Computed values

Fe3Co4Sn2 (P-3m1, no. 164), on the lattice of Fe3Co4Ge2 by HSE → calculated bandgap energy 0.00 eV
Sr2RhCdN (P4/mmm, no. 123) by r²SCAN → mean atomic volume 22.9 Å³ per atom
PdNiInSn (P4mm, no. 99) by SCAN → average DOS within approximately ±0.2 eV of the Fermi level 0.370 states/eV per atom, mean Fermi speed 6.688 10⁵ m/s
MgSc2Rh (P4/mmm, no. 123) by GGA-PBEsol → softest optical mode frequency at q = 0 (negative if unstable) 128.3 cm⁻¹
MgCd3Se3Te (Pmm2, no. 25), on the lattice of MgPb3Se3Te by HSE (remark: doubtful: a control may not isolate what it is meant to, or may not be quite as described) → calculated direct band gap 0.551 eV
Zn3Sn5 (Pmmm, no. 47) by GGA-PBEsol → mean atomic volume 22.4 Å³ per atom
KLiSn4I10 (I422, no. 97) by LAK → calculated direct band gap 1.856 eV
ZnAl2SnO6 (R3, no. 146) by DD-r2SCANH → strong-absorption onset (α = 10 μm⁻¹) 6.759 eV, spectral reflectance at 589 nm 7.704 %, index of refraction at 589 nm 1.768, absorption index k at 589 nm 0.000, index of refraction at 193 nm 2.077, absorption index k at 193 nm 0.067
Ag2TeCl6 (R-3, no. 148), +0.5% biaxial strain in the (11-20) plane by r2SCAN+D3(BJ) → strain energy Es -0.004 meV per atom, average in-plane stress (tensile positive) 0.136 GPa
SrYF5 (P4/mmm), on the lattice of SrLaF5 by evGW0@r2SCAN → calculated bandgap energy 9.88 eV
MoRh (P4/mmm) by r²SCAN → mean atomic volume 14.5 Å³ per atom
MnCo3 (R-3m, no. 166) by WC → average DOS within approximately ±0.4 eV of the Fermi level 1.744 states/eV per atom, spin polarization ratio near the Fermi energy -19.87 %, largest on-site spin moment 2.739 Bohr magnetons [experimental value: Co0.75Mn0.25 (alloy, Fm-3m): ordered moment 0.6 μB (for Co, average moment)]
Ta4Co5 (I4/mmm, no. 139) by PET-OMat-S (machine-learned potential) → bulk modulus B0 219 GPa
Cs2CuCl3Br (I4mm, no. 107) by r2SCAN+D3(BJ) → average DOS within approximately ±0.2 eV of the Fermi level 0.493 states/eV per atom
Mg3Zn3S4Se2 (P3m1, no. 156), +1% uniaxial strain along [1-100] by HSE → calculated bandgap energy 3.04 eV
ZnSc2GeN4 (I-42m, no. 121) by MACE-MPA-0+D3(BJ) (machine-learned potential) → G_VRH 40.01 GPa, E_Hill 108.0 GPa, elastic tensor component C11 208.8 GPa, elastic tensor component C12 140.1 GPa, elastic tensor component C13 109.8 GPa, elastic tensor component C33 102.2 GPa